[PBE+D3(BJ)] trigonal ordered MoS₀.₇₅Se₀.₅Te₀.₇₅ (No. 156), rhenium dopant on a molybdenum site (site 2 of 4), 1/12 substitution: a-axis lattice constant = 3.297 Å, unit-cell parameter c = 25.51 Å, ⟨dNN⟩ (dopant site, 6-fold coordination) = 2.605 Å, atomic volume change ΔΩ/Ω0 = -0.615 %
[DFT (PBEsol)] monoclinic Al₂B₂N₃P (No. 8), (010) surface plane, thickness t = 6.7 Å: mean nearest-neighbour (NN) spacing = 1.599 Å, slab thickness d between the centres of the outermost atoms = 7.180 Å, minimum distance between any two atoms = 1.344 Å
[r2SCAN+D4] GaAlAs2 (P3m1), (11-20) surface, 8.0 Å film: surface energy = 0.8 J m-2
[PET-OMAD-S (machine-learned potential)] monoclinic WMo₆ intermetallic (No. 12): G_VRH = 96.27 GPa, isotropic Young's modulus in the Voigt–Reuss–Hill (VRH) scheme = 257.6 GPa
[PBE+D3(BJ)] orthorhombic ordered Mg₀.₇₅Hg₀.₂₅O (No. 65), neutral mercury vacancy, 32-atom simulation cell: total spin magnetic moment of the cell = 2 Bohr magnetons, max. atomic spin moment ms = 0.181 Bohr magnetons
[revPBE] trigonal BeMg₂S₂Se (No. 156), neutral beryllium vacancy, 24-atom simulation cell: total spin magnetic moment of the cell = 1.965 Bohr magnetons, max. atomic spin moment ms = 0.317 Bohr magnetons
[PBEsol0] tetragonal MgPb₃O₄ (magnesium lead oxide) (No. 99), thallium dopant on a lead site (site 3 of 3), 1/12 substitution: calculated ε(lowest unoccupied) − ε(highest occupied) = 0.000 eV
[r2SCAN meta-GGA] Ga₆Te₂SSe₃, nanosheet (remark: doubtful): ionization potential = 5.7 eV
[DFT (PBE)] Li4WO4 (I4/m), (101) surface, 11.6 Å film (remark: doubtful: it includes the strain energy of another functional's geometry): surface energy = 0.1 J m-2
[SCAN] Al4SbAs3 (P-43m): volume per atom = 24 Å³ per atom
[PBEsol+D3(BJ)] trigonal Pb₃C₂Ge (No. 156), neutral germanium vacancy, 24-atom supercell, elemental reference states (remark: doubtful: it includes the strain energy of another functional's geometry): energy of formation = -0.9 eV
[DFT (PBE)] orthorhombic iron diantimonide (FeSb₂) (No. 58), (001) surface plane, thickness t = 8.3 Å: work function φ = 4.3 eV
[DFT (PBEsol)] orthorhombic TiGeO₄ (No. 65), (010) surface plane, thickness t = 9.6 Å: mean nearest-neighbour (NN) spacing = 1.881 Å, slab thickness d between the centres of the outermost atoms = 8.923 Å, minimum distance between any two atoms = 1.812 Å
[r2SCAN meta-GGA] monoclinic lutetium trichloride (LuCl₃) (No. 12): average ε∞ = 2.869
[MACE-MPA-0+D3(BJ) (machine-learned potential)] orthorhombic GaAl₂PAs₂ (No. 44), (010) surface plane, thickness t = 12.0 Å: surface energy = 0.9 J m-2
[DFT (PBE)] trigonal lanthanum yttriate (LaYO₃) (No. 156): a-axis lattice constant = 3.816 Å, unit-cell parameter c = 6.054 Å
[r2SCAN meta-GGA] cubic Mg₃CuO₄ (magnesium copper oxide) (No. 221), gold dopant on a magnesium site, 1/12 substitution: energy of substitution = 8.8 eV
[r2SCAN+rVV10] ZrMoSe2Te2 (Pm), sheet, 2 layers: work function φ = 5.0 eV
[DFT (PBEsol)] rhombohedral ordered BeIr₂Ga₀.₅Al₀.₅ (No. 166), neutral iridium vacancy (next to 1 Al, 4 Be and 3 Ga), 32-atom simulation cell: D(E) averaged from about 0.4 eV below to about 0.4 eV above EF = 0.359 states/eV per atom
[DFT (PBE)] Pb5S4Se (C2/m): a-axis lattice constant = 14.18 Å, b lattice parameter = 4.277 Å, unit-cell parameter c = 10.48 Å
[DFT (PBE)] trigonal TaWCO (No. 156), (112̄0) surface plane, thickness t = 6.1 Å: surface energy = 0.7 J m-2
[HSE06@PBE] rhombohedral ordered Mg₀.₅Zn₀.₅O (No. 166), (101̄0) surface plane, thickness t = 4.4 Å: conduction band minimum below the vacuum level = 3.1 eV
[DFT (PBEsol)] ordered SnSe₁.₅S₀.₅, gallium dopant on a tin site (next to 6 Se) in a sheet, 1/12 substitution (remark: doubtful: it includes the strain energy of another functional's geometry): energy of substitution = 0.7 eV
[DFT (PBEsol)] Sr2HfTiO6 (P4/mmm): volume per atom = 13 Å³ per atom
[PET-OMAD-S (machine-learned potential)] FeB-type hafnium monosilicide, neutral boron interstitial, Hf-rich environment, 32 atoms per supercell: energy of formation = 1.4 eV
[DFT (PBEsol)] orthorhombic ordered Cd₀.₇₅Zn₀.₂₅S₀.₅Se₀.₅ (No. 35): formation energy from the elements = -0.6 eV/atom
[DFT (PBE)] D022 TaGa₃, (100) surface plane, thickness t = 9.5 Å: D(E) averaged from about 0.2 eV below to about 0.2 eV above EF = 0.429 states/eV per atom
[r2SCAN meta-GGA] monoclinic PdNi₅ intermetallic (No. 12), (100) surface plane, thickness t = 3.8 Å (remark: doubtful: it includes the strain energy of another functional's geometry): surface energy = 2.3 J m-2
[DFT-LDA] SC16 GaAs (Pa-3), (110) surface, 4.9 Å film: mean nearest-neighbour (NN) spacing = 2.467 Å, slab thickness d between the centres of the outermost atoms = 4.614 Å, minimum distance between any two atoms = 2.416 Å
[DFT (PBEsol)] orthorhombic K₂AgBi intermetallic (No. 63): volume per atom = 34 Å³ per atom [experimental value: K2AgBi (C2221): volume 35.01 Å³/atom (diffraction)]
[RPBE+D3] monoclinic Au₄N₃F₃ (No. 5), (100) surface plane, thickness t = 13.4 Å (remark: doubtful: it includes the strain energy of another functional's geometry): surface energy = 1.2 J m-2
[DFT (PBE)] orthorhombic MgZn₂S₂Se (No. 22): volume per atom = 22 Å³ per atom